Benchmark for Bi9I2 (P21/m)

### Volume
| source | value | notes |
|---|---|---|
| r2SCAN+rVV10 | 37.1 Å³/atom | calculated |
| expt. | 36.59 Å³/atom | diffraction |